DFT results

* perovskite ETO (#221): DFT (r2SCAN) (remark: the magnetic order is undecided) largest atomic moment 6.68 μB, magnetisation 0.00 T, size of the spin polarisation at Fermi level 0.0 %, lead of parallel spins over the best other order -4 meV per magnetic atom [expt.: EuTiO3 (perovskite, slightly tetragonal at low temperature, I4/mcm): saturation moment per atom 1.346 μB (powder, SQUID magnetometry)]
* Na2Co(CO3)2 (R-3): r²SCAN+U volume 10.4 Å³ per atom
* NiFeF6 (#12): r²SCAN+U density 3.71 g/cm³
* Ca3Au4Ga4 (#71): DFT (r2SCAN) volume 20.6 Å³ per atom